revTPSS run on HfGeP in P4/nmm finished: electronic density of states near the Fermi level (within about 0.2 eV) = 0.317 states/eV per atom
HSE06 run on chalcopyrite CdGeAs2 in I-42d, -1.5% uniaxial strain along [110] finished: calculated energy gap = 0.53 eV; vs experiment: unstrained CdGeAs2 (I-42d): band gap = 0.57 eV